Calculated properties

When a neutral Ni vacancy in NiPS in Pca21 (24-atom cell) is calculated with rMS-RPBEl, the density of states within about 0.4 eV of the Fermi level is 0.446 states/eV per atom. We ran MACE-MPA-0 (machine-learned potential) on the point defect Co_{Pd} in PtPd₃In₄ in R3 (1 in 12) and found that its substitution energy is 1.57 eV. When ordered SnS₀.₅Se₁.₅ in P2/m is calculated with HSE06 hybrid DFT, the computed band gap is 1.46 eV. When ZrTiSi in I4/mmm is calculated with PBEsol+DMFT, the computed band gap is 0.00 eV. We ran DFT (PBEsol) on a (101)-cut slab of PtIn₂ (about 11 Å thick, with Al for the outermost In) and found that its work function is 4.49 eV. We ran rev-vdW-DF2 on a neutral V vacancy in NbV2C2 in R-3m (35-atom cell) and found that its density of states within about 0.4 eV of the Fermi level is 0.548 states/eV per atom. We ran HSE06 hybrid DFT on the (100) facet of MnFe₇ in I4/mmm (3.9 Å film) (remark: doubtful) and found that its work function is 4.71 eV. We ran MS-B86bl on Sc₃HfZr₂Ru₃Ir₃ in Imm2 and found that its density of states within about 0.4 eV of the Fermi level is 0.318 states/eV per atom. We ran AM05 on the neutral point defect v_{Fe} in LiSr₄Fe₃O₁₂ in Im-3m (40-atom cell) and found that its density of states within about 0.4 eV of the Fermi level is 0.586 states/eV per atom, its spin polarisation near the Fermi level is 10.91 %, its net spin moment of the cell is 15.11 μB and its largest spin moment on one atom is 2.396 μB. When the neutral point defect Va_{O} (next to 1 Hf and 2 V) in V₄HfTiO₁₀ in Amm2 (48-atom cell, from the pure elements) is calculated with DFT (PBEsol) (remark: doubtful: two programs disagree under PBEsol), the formation energy is 5.64 eV. When the point defect I_{Te} (site 1 of 2) in Sc₈SiAs₃Te₄ in R-3m (1 in 8) is calculated with DFT-LDA, the density of states within about 0.4 eV of the Fermi level is 0.456 states/eV per atom. We ran r2SCAN meta-GGA on the point defect Y_{Ca} in Ca₂Cu₃O₅ in Cmmm (1 in 8) and found that its density of states within about 0.4 eV of the Fermi level is 0.240 states/eV per atom. When the point defect Au_{Mg} in MgBi₂O₆ in P4₂/mnm (1 in 4) is calculated with HSE06 hybrid DFT (remark: doubtful: it includes the strain energy of another functional's geometry), the substitution energy is 7.66 eV. When indium antimonide (InSb) in P4/nmm is calculated with DFT (PBEsol), the volume is 27.5 Å³/atom. Experiment gives InSb (F-43m) a volume of 33.98 Å³/atom (diffraction). When the neutral point defect Ga_{In} (site 2 of 5) in In₅Ga₃P₄As₄ in Cm (32-atom cell) is calculated with DFT (PBEsol), the computed gap between filled and empty levels is 0.198 eV. When PtAuAgZn in P4mm is calculated with DFT (PBEsol) (remark: without LO-TO splitting), the highest zone-center phonon frequency is 206 cm-1.